N3Sc2Y (P-3m1, no. 164) ((0001) in-plane biaxial strain of -1%) was studied in PET-OMat-S (machine-learned potential), where its cell volume per atom equals 12.4 Å³ per atom.

platinum monosilicide (Pm-3m, no. 221) was studied in PBEsol, where its near-Fermi-level density of states (DOS, window half-width ≈ 0.2 eV) equals 0.327 states/eV per atom, its average Fermi velocity equals 9.716 10⁵ m/s and its energy relative to the Pnma phase equals 445.1 meV per atom.

LaTaO4 (P-4m2) was studied in revTPSS, where its cell volume per atom equals 12.6 Å³ per atom. Experimentally, LaTaO4 (Cmc21) has a volume of 13.70 Å³/atom (diffraction).

Within PBEsol, Ga2B3P5 (Imm2) (-1.2% uniaxial strain along [001]) is found to have a maximum distance from P to its first-shell neighbors of 2.043 Å and a mean transverse strain ε_trans of 0.310 %.

rock-salt carborundum was studied in PBEsol, where its heat of formation equals 0.38 eV/atom. Measurements on SiC (cubic, F-43m) find a formation enthalpy of -65 kJ/mol.

An isolated sheet of ordered Zr0.5Ti0.5SnS4 (in-plane strain: +0.75%, biaxial) was studied in PBE, where its electron affinity χ equals 6.07 eV.

Mg2PbSSe2 (P-3m1, no. 164) was studied in revPBE, where its heat of formation equals -0.96 eV/atom.

Be3Cd2Zn2S7 (R3m) was studied in PBEsol, where its cell volume per atom equals 18.4 Å³ per atom.

BrCsGeI2 (Pmmm, no. 47) ((001) in-plane biaxial strain of +1%) was studied in PET-OMAD-S (machine-learned potential), where its cell volume per atom equals 37.8 Å³ per atom.

ordered MgGe0.5Si0.5N2 (Pc, no. 7) (+2.4% uniaxial deformation along [100]) was studied in PBE, where its hole effective mass (harmonic mean over directions) equals 1.742 m_e.

ordered In0.25Ga0.75As0.75Sb0.25 (Cm, no. 8) was studied in PBE+D3, where its cell volume per atom equals 26.1 Å³ per atom.

Within GFN1-xTB (tight binding), CGe2Si (Pmm2, no. 25) is found to have a cell volume per atom of 17.9 Å³ per atom.